* monoclinic Li3Mn3SbO8 [C2/m, No. 12], +1.2% biaxial strain parallel to (001): DFT (PBEsol) largest on-site spin moment 4.320 μB, strain energy 1.378 meV atom⁻¹, mean biaxial stress (tension positive) 2.091 GPa
* ZrSe2 (zirconium diselenide), free-standing 2D crystal, constrained to the PtSe2 lattice: hybrid DFT (HSE06) calculated bandgap 0.9 eV
* orthorhombic BaCuFeAs2 [F222, No. 22], constrained to the BaAgFeAs2 lattice: RPBE magnetization M 0.0 Bohr magnetons per atom
* tetragonal GaAl6BP8 [P-42m, No. 111]: DFT (PBE) volume per atom 20 Å3/atom
* orthorhombic NiAg7 [Cmmm, No. 65]: DFT (LDA) density of electronic states g(E) within roughly 0.2 eV on either side of the Fermi level 0.350 states/eV per atom
* rhombohedral TaTiSi2 [R-3m, No. 166], -3% (0001) biaxial strain, out-of-plane dimension fixed: RPBE density of electronic states g(E) within roughly 0.2 eV on either side of the Fermi level 0.546 states/eV per atom, avg. Fermi velocity v_F 4.307 10⁵ m/s
* hexagonal ZrSiC2 [P63mc, No. 186]: DFT (PBEsol) volumetric mass density 4.515 g/cm^3, ⟨d_NN⟩ 1.950 Å, a 3.354 Å, unit-cell parameter c 10.82 Å, ⟨d⟩ from the Zr site to its 4 NNs 2.134 Å
* cubic KAgSnF6 [F-43m, No. 216]: DFT (PBEsol) effective mass of electrons 0.51 m_e
* ilmenite sodium antimonate [R-3, No. 148]: PET-OMAD-S (machine-learned potential) volume per atom 13 Å3/atom [experimental value: volume 12.92 Å³/atom (diffraction)]
* CuPt-ordered In0.5Ga0.5Sb: DFT (PBE) formation energy from the elements -0.1 eV atom⁻¹
* rock salt lanthanum antimonide [Fm-3m, No. 225], +1.5% (001) biaxial strain, out-of-plane dimension fixed: DFT (PBE) (remark: without LO-TO splitting) highest-frequency Γ mode without LO–TO splitting 119 cm-1
* bilayer Ruddlesden-Popper Sr3Mo2O7: PET-OMat-S (machine-learned potential) volume per atom 14 Å3/atom
* CaMnO2 [C2/m], -0.8% biaxial strain in the (001) plane: DFT (PBE) volume per atom 12 Å3/atom
* triclinic Na6AsPS4Se4 [P1, No. 1], -1% biaxial strain parallel to (001): HSE06@PBE calculated bandgap 1.9 eV
* hexagonal ZnSc2PbO6 [P-6m2, No. 187]: SevenNet-l3i5 (machine-learned potential) second-order elastic constant C44 55.30 GPa
* AsSbSeTe2, free-standing 2D crystal: HSE03 calculated bandgap 0.9 eV
* rhombohedral Al3Ga2P4As [R3m, No. 160]: GFN1-xTB (tight binding) (remark: without LO-TO splitting) highest-frequency Γ mode without LO–TO splitting 400 cm-1
* TiAl3-type VPd3: PET-OMat-S (machine-learned potential) volume per atom 15 Å3/atom [experimental value: volume 14.34 Å³/atom (diffraction)]
* rhombohedral CoNi2Cu2 [R3m, No. 160]: SevenNet-l3i5 (machine-learned potential) B_0 203 GPa
* GaAlN2 [R3m], -1.5% uniaxial strain along [11-20]: DFT (PBEsol) low-frequency dielectric constant 9
* orthorhombic CaPb2Zr3O9 [Amm2, No. 38]: revPBE calculated smallest valence-to-conduction band gap at the same k-point 3.497 eV
* tetragonal HfNi2Si2 [I4/mmm, No. 139], -1% biaxial strain parallel to (001): DFT (r2SCAN) density of electronic states g(E) within roughly 0.2 eV on either side of the Fermi level 0.518 states/eV per atom, strain energy 2.033 meV atom⁻¹, mean biaxial stress (tension positive) -2.465 GPa
* rhombohedral TiBiMn2O6 [R3, No. 146]: DFT (PBE) (remark: doubtful: it includes the strain energy of another functional's geometry) formation energy from the elements -1.9 eV atom⁻¹
* Ge3C [P-4m2]: DFT (PBEsol) formation energy from the elements 0.5 eV atom⁻¹